crystal; space group; system; method; remark; theoretical band gap Eg [eV]; observed
cesium molybdenum oxide (CsMoO₃); P2₁/m; -; r2SCAN+rVV10; -; 1.65; -
thallium copper selenide (TlCuSe); P4/nmm; sheet, 2-layer; MS0; -; 0.30; TlCuSe (P4/nmm): band gap = 0.56 eV (polycrystal, doped, Arrhenius fit of Hall carrier density)
La3Pd; Pnma; (100) surface, 3.6 Å film; DFT-PBEsol; -; 0.00; -
Zn3S2Te; Imm2; -; DFT-HSE06; -; 2.09; -
Rb₃TaSe₂Po₂; Fmm2; -; HSE12; -; 2.40; -
zirconium tantalum carbide (Zr₄Ta₂C₅); C2/m; (110) surface plane, d_slab = 9.3 Å; DFT-HSE06; -; 0.00; -
YFeF6; Fm-3m; (001) surface, 8.2 Å film; DFT-HSE06; -; 4.94; -
Si₂Se; P2₁/m; -; DFT-r2SCAN; doubtful: the gap is so narrow that the bands may be crossed or inverted; 0.08; -
ordered Mg₀.₂₅Cd₀.₇₅S; P4̄3m; -; DFT-HSE06; -; 2.65; -
Ca₂PtAu intermetallic; P4/mmm; -; DFT (LDA); -; 0.00; -
CoPt2Ni2Si4; P3m1; (11-20) surface, 3.9 Å film; vdW-DF2; -; 0.00; -
PtNiGa; C2/m; (100) surface, 12.0 Å film; DFT-HSE06; -; 0.00; -
In₂Po₅; C2/m; sheet, 1-layer-thick film; HSE12; -; 1.70; -
PbFCl-type lanthanum fluorosulfide; -; -; TASK; -; 2.49; band gap = 2.71 eV (powder, diffuse reflectance)
Ti₃W₂Zn intermetallic; -; (110) film, ca. 9 Å thick, outermost titanium exchanged for zirconium; BLYP; -; 0.00; -
RbIn4I5; -; (100) film, about 11 Å thick ({310} on the underlying cubic axes), with Li for the outermost In; DFT (LDA); -; 1.96; -
PtS₂Cl₂; C2/m; sheet, 2-layer; GW (G0W0@r2SCAN); -; 1.95; -
lithium orthotantalate; I4̄3m; -; DFT-HSE06; -; 6.14; Li3TaO4 (alloy, Fm-3m): band gap = 4.65 eV
VAl5; P6322; (10-10) surface, 12.6 Å film; DFT-PBEsol; -; 0.00; -
Pt₇Ag₅ intermetallic; P2/m; -; r2SCAN+SOC; -; 0.00; -
Ta₈Ag intermetallic; I4/mmm; (110) surface plane, d_slab = 13.6 Å; WC; -; 0.00; -
Cu2ZrS3; C2/m; -; BEEF-vdW; -; 0.73; -
Cu₃GeO₄(110) surface; Pmn2₁; d_slab = 8.3 Å; HSE12; doubtful; 0.73; -
Ge₂O₃; R3̄; sheet, 1-layer-thick film; DFT-HSE06; -; 5.00; -
FeIrCo₄ intermetallic; Pmmm; (110) surface plane, d_slab = 4.1 Å; HSEsol; not the ground state; 0.00; -
Zr₄GeC₂As(112̄0) surface; P6̄m2; d_slab = 8.4 Å; HSE03; -; 0.00; -
MgZn3Se3Te; P3m1; -; DFT-HSE06; -; 1.51; -
Ag4Al5; P-1; (010) surface, 8.5 Å film; DFT-HSE06; -; 0.00; -
ordered Mg₀.₂Cd₀.₈O(110) surface; I4/mmm; d_slab = 9.3 Å; HSE03; -; 1.09; -
ZrBrCl; R3m; sheet, 2 layers; HSE06+D3(BJ); -; 1.09; -
YAgAl intermetallic; P6̄2m; (101̄0) surface plane, d_slab = 6.2 Å; r2SCAN+SOC; -; 0.00; -
HfPtNiIn intermetallic; -; (110) film, ~9 Å thick; DFT-HSE06; -; 0.00; -